We ran v2-sregTM on tetragonal CoIn2S4 [No. 82] and found that its largest spin moment on one atom is 2.292 μB.
When orthorhombic SnO [No. 31] (applied [001]–[010] shear of +3.6%) is calculated with r²SCAN+D3(BJ) (remark: doubtful: the differences between the cells may be largely numerical noise or rounding), the electron effective mass is 0.35 electron masses.
When tetragonal Ca4Ti3O10 [No. 139] (pressurized to 10 GPa) is calculated with GGA-PBEsol, the volume is 11.1 Å³ per atom.
When tetragonal Li3RhO4 [No. 139] is calculated with GGA-PBEsol, the calculated band gap is 0.00 eV.
We ran rev-vdW-DF2 on 1T-TiS2 (uniaxially strained by +1% along [0001]) and found that its volume is 18.8 Å³ per atom. Experiment gives unstrained TiS2 (P-3m1) a volume of 19.14 Å³/atom (diffraction).
We ran r²SCAN on LuTaO4 [Cmc21] (+1% uniaxial strain along [001]) and found that its hole mass (harmonic mean over directions) is 1.884 m_e, its energy relative to the unstrained cell is 0.761 meV/atom and its uniaxial stress, positive in tension is 2.266 GPa.
We ran DFT-LDA on PtMoO4 [P21212] and found that its density of states within about 0.4 eV of the Fermi level is 0.542 states/eV per atom.
When rhombohedral W2CoIrSi2 [No. 166] is calculated with r²SCAN, the calculated band gap is 0.00 eV.
When tetragonal Mo2Re2FeCoGa2 [No. 115] is calculated with r²SCAN, the magnetic moment is 0.45 μB per atom.
We ran r²SCAN on rhombohedral RbNa2Cu3P2 [No. 166] and found that its calculated smallest direct gap is 0.738 eV.
We ran HSE06+BSE on monoclinic C2H9N4O4Bi [No. 9] and found that its binding energy of the lowest direct exciton is 1.667 eV, its energy of the lowest bright exciton is 3.439 eV and its refractive index at 589 nm with excitons is 1.890.
We ran MS0 on hexagonal YNiIn [No. 194] (remark: doubtful: it includes the strain energy of another functional's geometry) and found that its formation energy is -0.46 eV per atom.
We ran evGW0@r²SCAN on hexagonal BTe3O3F15 [No. 176] (+3% biaxial strain in (0001), no Poisson relaxation) and found that its calculated band gap is 9.74 eV.
When CuGaSi2O6 [R3] (at 5 GPa) is calculated with HSE, the change in volume is -2.150 %.
When tetragonal In4GaN5 [No. 87] (uniaxially strained by -0.8% along [100]) is calculated with HSE, the volume is 11.9 Å³ per atom.
We ran r²SCAN on orthorhombic CaSnBi2O8 [No. 71] and found that its volume is 13.9 Å³ per atom.
We ran optB88-vdW on trigonal NbPt4Se8Te2 [No. 156] (+2.4% biaxial strain in (0001), no Poisson relaxation) and found that its density of states within about 0.4 eV of the Fermi level is 0.348 states/eV per atom.
We ran PET-MAD-S 1.6 (machine-learned potential) on tetragonal RbNaPo [No. 129] and found that its lowest optical phonon at the zone centre (negative if imaginary) is 42.16 cm⁻¹.
When orthorhombic PbHfO3 [No. 38] (constrained to the PbTiO3 lattice) is calculated with r²SCAN, the mean distance to the nearest neighbour is 2.047 Å and the mean distance from the Hf site to its 6 nearest neighbours is 2.001 Å.
When tetragonal I [No. 139] is calculated with DFT-LDA (remark: doubtful: it relaxed to a cell whose proportions differ from the given one's by over 8%), the volume is 33.8 Å³ per atom. Measurements on I (Cmce) find a volume of 41.15 Å³/atom (100 K, diffraction).
When Hg3WN4 [I-42m] (-2% uniaxial strain along [001]) is calculated with HSE, the calculated band gap is 0.81 eV.
We ran HISS on LaNiO2 [P4/mmm] (+0.8% uniaxial strain along [001]) and found that its magnetic moment is 0.25 μB per atom.
When α-cristobalite GeO2 is calculated with GGA-PBEsol, the lowest optical phonon at the zone centre (negative if imaginary) is 71.29 cm⁻¹, the mean electronic relative permittivity is 2.960, the long-wavelength refractive index (mean over directions) is 1.720 and the birefringence (extraordinary less ordinary index) is -0.008. Experimentally, GeO2 (P42/mnm) has an electronic permittivity of 4.4 (along c). Experimentally, GeO2 (hexagonal, P3121) has a size of the birefringence of 0.04. Experimentally, GeO2 (phase not stated) has a refractive index of 1.708 (at 589 nm, 4-coordinate polymorph).
We ran r²SCAN on monoclinic Co3Ga2SnGe [No. 15] (FM) and found that its calculated band gap is 0.00 eV.
When rhombohedral Fe2Sb3 [No. 167] is calculated with MACE-MPA-0 (machine-learned potential), the formation energy is 0.02 eV per atom.
We ran rVV10 on trigonal Ti3Se2Te4 [No. 164] and found that its lowest optical phonon at the zone centre (negative if imaginary) is 22.06 cm⁻¹.
We ran r²SCAN+D3(BJ)-ATM on C20H8Se2 [P21/c] and found that its hole mass (harmonic mean over directions) is 3.684 m_e.
When monoclinic Sc2Ge2S7 [No. 12] is calculated with MACE-MPA-0 (machine-learned potential), the shear modulus (Hill average) is 21.87 GPa, the Young's modulus (Hill average) is 57.89 GPa, the Poisson's ratio (Hill average) is 0.323, the longitudinal speed of sound in a polycrystal is 5.380 km/s, the transverse speed of sound in a polycrystal is 2.749 km/s and the elastic Debye temperature is 318.0 K.
When tetragonal Ta2NbGe2 [No. 127] is calculated with MACE-MPA-0 (machine-learned potential), the shear modulus (Hill average) is 97.05 GPa, the Young's modulus (Hill average) is 245.9 GPa, the elastic constant C11 is 289.0 GPa, the elastic constant C12 is 108.2 GPa, the elastic constant C13 is 129.1 GPa and the elastic constant C33 is 269.7 GPa.
When trigonal HfNbMo2N4 [No. 164] is calculated with GGA-PBEsol, the volume is 10.3 Å³ per atom.
We ran r²SCAN on triclinic C8H5ClN4 [No. 2] (+1% biaxial strain in (001), no Poisson relaxation) (remark: doubtful: a control may not isolate what it is meant to, or may not be quite as described) and found that its electron effective mass is 2.37 electron masses.
When monoclinic Sr2VNbO6 [No. 12] (FM) is calculated with GGA-PBEsol (remark: doubtful), the spin polarisation near the Fermi level is 34.68 % and the largest spin moment on one atom is 0.609 μB.